Simulation summary

When tetragonal SrAuSi3 [I4mm] is calculated with PBEsol, the length of lattice vector a is 4.380 angstrom, the length of lattice vector c is 9.898 angstrom, the D_calc is 6.451 g cm⁻³, the average nearest-neighbor distance is 2.648 angstrom, the minimum first-shell coordination distance d_min of Si is 2.488 angstrom and the maximum first-shell bond length around silicon is 2.517 angstrom. Measurements on it find a = 4.409, c = 9.947 Å.
When tetragonal ordered AlAs0.5Sb0.5 [P-4m2] is calculated with rSCAN, the calculated lowest direct bandgap is 1.067 eV.
When a sheet of HfMoSe2Te2 is calculated with PBE, the magnetization M is 0.05 μB/atom.
We ran PBE on SrSnHfTiO6 [F-43m] and found that its cell volume per atom is 13.2 Å3/atom.
We ran SevenNet-0 (machine-learned potential) on orthorhombic CsSn [Cmcm] and found that its cell volume per atom is 53.5 Å3/atom. When CsSn (I41/acd) is measured, the volume is 45.51 Å³/atom (295 K, diffraction).
We ran HSEsol on an isolated sheet of SnPt3S8 and found that its VBM depth below vacuum is 6.88 eV.
We ran HSE06 on an isolated sheet of SnS and found that its EA is 3.49 eV.
We ran PET-OMat-S+D3(BJ) (machine-learned potential) on BiSb3Se6 [R3m] and found that its shear modulus (VRH average) is 19.79 GPa, its Young's modulus E in the Hill approximation is 51.14 GPa, its C11 is 79.57 GPa, its C12 is 26.79 GPa, its C13 is 28.10 GPa and its C33 is 51.37 GPa.
We ran GLLB-SC on hexagonal ScTlS2 [P63/mmc] and found that its calculated lowest direct bandgap is 3.038 eV.
When MgCuP [P-62m] is calculated with PBE (remark: without LO-TO splitting), the ω_max(Γ) is 316 1/cm.
When FeB-type TiSi (uniaxial strain ε = +0.8% along [010]) is calculated with r2SCAN, the DOS within ~0.2 eV of E_F is 0.274 states/eV per atom, the elastic strain energy is 0.576 meV/atom and the uniaxial normal stress (compression negative) is 1.811 GPa.
We ran MACE-MPA-0+D3(BJ) (machine-learned potential) on ZrCl4 [P2/c] (-4.5% uniaxial strain along [010], other dimensions held) and found that its elastic strain energy is 4.582 meV/atom and its uniaxial normal stress (compression negative) is -1.267 GPa.